DFT results

* TaWCo6 [P-6m2], Pt_Co defect (site 1 of 2), Pt doping level: 16.7%: DFT-PBEsol lattice constant a 5.198 Å, lattice constant c 4.144 Å, mean distance from the doped site to its 12 nearest neighbours 2.587 Å, change in volume per atom 6.601 %
* CaCH2O3Cl [C2/m]: DFT (r2SCAN) lattice constant a 9.808 Å, lattice constant b 7.329 Å, lattice constant c 6.933 Å; vs observed: b = 7.38 Å (single crystal, 297 K, single-crystal X-ray diffraction, on the paper's own axes)
* 6H-SiC, Al_Si defect (site 2 of 3), 1 out of 24: DFT-PBE lattice constant a 3.105 Å, lattice constant c 15.29 Å, mean distance from the doped site to its 4 nearest neighbours 1.989 Å, change in volume per atom 0.672 %
* orthorhombic PtSi: DFT-PBEsol lattice constant a 5.581 Å, lattice constant b 3.607 Å, lattice constant c 5.942 Å, density 12.40 g/cm³, mean distance to the nearest neighbour 2.426 Å, shortest distance between two atoms 2.426 Å; vs observed: a = 5.61, b = 3.6, c = 5.95 Å (powder, X-ray diffraction, on the paper's own axes), density 12.394 g/cm³ (MnP type, X-ray density)
* Ni3Sn3Bi [Cm], Cu_Ni defect (next to 1 Bi, 3 Ni and 6 Sn), Cu doping level: 16.7%: DFT (r2SCAN) lattice constant a 12.40 Å, lattice constant b 4.112 Å, lattice constant c 5.327 Å, mean distance from the doped site to its 10 nearest neighbours 2.734 Å, change in volume per atom 1.599 %
* W3MoS8 [Imm2]: PBE+D3(BJ) lattice constant a 3.153 Å, lattice constant b 24.25 Å, lattice constant c 5.462 Å
* ThCr2Si2-type BaNi2As2, P_As defect, P doping level: 10%: DFT-PBEsol lattice constant a 4.077 Å, lattice constant c 11.52 Å, mean distance from the doped site to its 4 nearest neighbours 2.191 Å, change in volume per atom -0.764 %
* Ga3Al3AsSb5 [P1], Se_Sb defect (site 3 of 5), 1 out of 10: DFT (LDA) lattice constant a 4.267 Å, lattice constant b 7.325 Å, lattice constant c 11.16 Å, mean distance from the doped site to its 4 nearest neighbours 2.581 Å, change in volume per atom -0.891 %
* Pb5SeTe4 [I4/mmm], Sb substituting for Pb (next to 1 Se and 5 Te), 10% Sb: DFT (r2SCAN) lattice constant a 4.556 Å, lattice constant c 32.45 Å, mean distance from the doped site to its 6 nearest neighbours 3.168 Å, change in volume per atom -0.547 %
* KLaTi2O6 [P4/mmm]: DFT-PBEsol lattice constant a 3.889 Å, lattice constant c 7.812 Å
* Pb5SSe4 [C2/m], Al_Pb defect (site 1 of 3), 1 out of 15: DFT (r2SCAN) lattice constant a 7.476 Å, lattice constant b 4.305 Å, lattice constant c 17.72 Å, mean distance from the doped site to its 6 nearest neighbours 2.663 Å, change in volume per atom -2.282 %
* SrAg5 [P6/mmm], K_Sr defect, K doping level: 16.7%: DFT-PBE lattice constant a 5.738 Å, lattice constant c 4.702 Å, mean distance from the doped site to its 18 nearest neighbours 3.591 Å, change in volume per atom 0.091 %
* TiAsCl [P3m1], ε_biaxial = -1%, strain plane (0001): PBE+D3(BJ) lattice constant a 3.422 Å, lattice constant c 5.941 Å
* GaS [R-3m], ε_biaxial = +2.4%, strain plane (0001): PBE+D3(BJ) lattice constant a 3.703 Å, lattice constant c 22.70 Å; vs observed: unstrained GaS (3-layer polytype, R-3m): a = 3.605, c = 23.45 Å (powder X-ray diffraction)
* Ag2CuSn [Pmm2]: DFT-PBE lattice constant a 4.718 Å, lattice constant b 5.987 Å, lattice constant c 5.074 Å
* Sn2GeSi [P3m1], In_Ge defect (site 2 of 2), 1 out of 8: DFT-PBEsol lattice constant a 4.269 Å, lattice constant c 14.16 Å, mean distance from the doped site to its 4 nearest neighbours 2.692 Å, change in volume per atom 1.092 %